Computed values

hafnium molybdenum tin selenide HfMoSn2Se8 (space group C2/m, #12), ultrathin sheet, 2-layer-thick film
functional: rVV10
remark: not the ground state; doubtful: the cells may differ in a second way, such as a distortion that only some of them made, so their differences needn't come from the stated change
cleaving energy: 0.4 J/m^2

hafnium platinum silicide Hf3Pt4Si4 (space group C2/m, #12), Ni(Si) (next to 3 Hf and 6 Pt), sublattice concentration 1/12
functional: r2SCAN
near-Fermi-level density of states (DOS, window half-width ≈ 0.4 eV): 0.374 states/eV per atom

intermetallic CaMgZn2Al (space group I-4m2, #119), Mg(i)⁰, 25-atom simulation cell, with respect to the elemental phases
functional: PET-OMat-S (machine-learned potential)
energy of formation: 1.8 eV

tantalum niobium vanadium nitride Ta2Nb4VN7 (space group P-6m2, #187)
functional: PBEsol
Hill-averaged shear modulus G_H: 235.7 GPa
modulus of elasticity (Hill average): 575.4 GPa
single-crystal elastic constant C11: 621.8 GPa
single-crystal elastic constant C12: 214.1 GPa
single-crystal elastic constant C13: 151.2 GPa

neptunium palladium germanide NpPd2Ge2 (space group I4/mmm, #139), (100) slab, t_film = 8.2 Å
functional: HISS
remark: doubtful
near-Fermi-level density of states (DOS, window half-width ≈ 0.2 eV): 0.487 states/eV per atom

intermetallic Pt3Cu2 (space group R-3m, #166), (0001) slab, t_film = 10.8 Å
functional: PBEsol
near-Fermi-level density of states (DOS, window half-width ≈ 0.2 eV): 0.963 states/eV per atom

Ni2HfGe2 (space group I4/mmm), (100) surface, 7.6 Å film
functional: SevenNet-0 (machine-learned potential)
E_surf: 1.3 J/m^2

Al8C3N4 (space group R-3m, #166), Cu(Al) (next to 1 C and 3 N), sublattice concentration 1/24
functional: PBEsol+DMFT
largest persistent d-electron local moment in the paramagnet: 0.294 μ_B
largest instantaneous d-shell magnetic moment: 0.642 μ_B

intermetallic NiCu15 (space group P-6m2, #187), H(i)⁰, periodic cell with 48 atoms
functional: HSE06
near-Fermi-level density of states (DOS, window half-width ≈ 0.4 eV): 0.231 states/eV per atom

nickel palladium boride Ni5Pd3B4 (space group Cm, #8)
functional: r2SCAN
atomic volume: 11 A^3/atom

intermetallic RuCuSn4 (space group Fmmm, #69), Cd(Sn), sublattice concentration 1/16
functional: r2SCAN+rVV10
near-Fermi-level density of states (DOS, window half-width ≈ 0.4 eV): 0.391 states/eV per atom

CsO4I (space group I4_1/amd, #141)
functional: PBEsol
atomic volume: 22 A^3/atom
experimental value: CsO4I (Pnma): volume = 21.20 Å³/atom (diffraction)

intermetallic V2WNi (space group P4/mmm, #123)
functional: r2SCAN
atomic volume: 13 A^3/atom

MoSi2-type AlAu2 (space group I4/mmm, #139), (100) slab, t_film = 6.7 Å
functional: PBEsol
near-Fermi-level density of states (DOS, window half-width ≈ 0.2 eV): 0.400 states/eV per atom

Cd2Mg2S3Se (space group R3m, #160), V(S)⁰ (site 1 of 3), 32-atom simulation cell, with respect to the elemental phases
functional: r2SCAN
energy of formation: 4.0 eV

scandium copper boride ScCuB (space group Cmcm, #63), (100) slab, t_film = 6.8 Å
functional: r2SCAN+D3(BJ)-ATM
near-Fermi-level density of states (DOS, window half-width ≈ 0.2 eV): 0.629 states/eV per atom

W3TaS2Se6 (space group Pm, #6)
functional: r2SCAN+rVV10+SOC
near-Fermi-level density of states (DOS, window half-width ≈ 0.4 eV): 0.230 states/eV per atom

intermetallic Ti4MoCo3 (space group P4/mmm, #123), (110) slab, t_film = 6.4 Å
functional: PBEsol
E_surf: 2.3 J/m^2

stannite Cu2ZnGeSe4 (space group I-42m), Mg substituting for Zn, 1 in 4
functional: HSE06
calculated HOMO-LUMO gap: 0.912 eV

intermetallic RuNiAl12 (space group Amm2, #38), Ru(Al)⁰ (next to 10 Al and 1 Ru), periodic cell with 42 atoms
functional: r2SCAN
average outward breathing displacement of the defect's nearest neighbours: -0.100 angstrom
maximum host-atom displacement Δr_max: 0.531 angstrom

intermetallic WCo8 (space group I4/mmm, #139), (001) slab, t_film = 5.2 Å
functional: r2SCAN
near-Fermi-level density of states (DOS, window half-width ≈ 0.2 eV): 0.785 states/eV per atom
spin polarisation near the Fermi level: -21.84 %
maximum spin magnetic moment on a single atom: 1.864 μ_B

Cu2HfSe3 (space group P-1), Cl substituting for Se (next to 3 Cu and 3 Hf), 1 in 12
functional: PET-OMat-S (machine-learned potential)
energy of substitution: 0.3 eV

HfSi2 (space group C2/c), Ni substituting for Si (next to 6 Hf and 2 Si), 1 in 20
functional: HSE06
near-Fermi-level density of states (DOS, window half-width ≈ 0.4 eV): 0.195 states/eV per atom

titanium chromium copper telluride Ti3CrCuTe8 (space group R3m, #160)
functional: PBEsol
net spin moment: 0.2 μB per atom

Rb2Te5 (space group C2/m)
functional: PBEsol
remark: doubtful: the gap is so narrow that the bands may be crossed or inverted
calculated direct gap E_g,dir: 0.320 eV

intermetallic ScMo3Fe8 (space group P3m1, #156), V(Mo)⁰ (next to 12 Fe, 3 Mo and 1 Sc), 36-atom simulation cell, with respect to the elemental phases
functional: PET-OMat-S (machine-learned potential)
energy of formation: 2.8 eV

iron oxide Fe10O11 (space group P-1, #2), Co(Fe) (site 3 of 5), sublattice concentration 1/20
functional: r2SCAN
remark: not the ground state
energy of substitution: 0.4 eV

K2HgSeTe (space group P21/m)
functional: LDA
hole effective mass (harmonic mean over directions): 0.263 m₀

Al5As3Sb2 (space group Cm, #8), Si(As) (site 1 of 2), sublattice concentration 1/15
functional: LDA
calculated largest eigenvalue gap in the neighborhood of the Fermi level: 0.713 eV
calculated HOMO-LUMO gap: 0.000 eV

VO (space group P4/nmm), neutral H interstitial, 32-atom cell
functional: PBEsol
remark: doubtful: the cells may differ in a second way, such as a distortion that only some of them made, so their differences needn't come from the stated change
near-Fermi-level density of states (DOS, window half-width ≈ 0.4 eV): 0.607 states/eV per atom

lithium thallium bismuth chloride Li2TlBiCl6 (space group R-3, #148), Zn(Li), sublattice concentration 1/6
functional: MACE-MPA-0 (machine-learned potential)
energy of substitution: 2.2 eV

Hf2S3Se (space group Pm, #6), ultrathin sheet, 4-layer-thick film
functional: rVV10
IP: 6.1 eV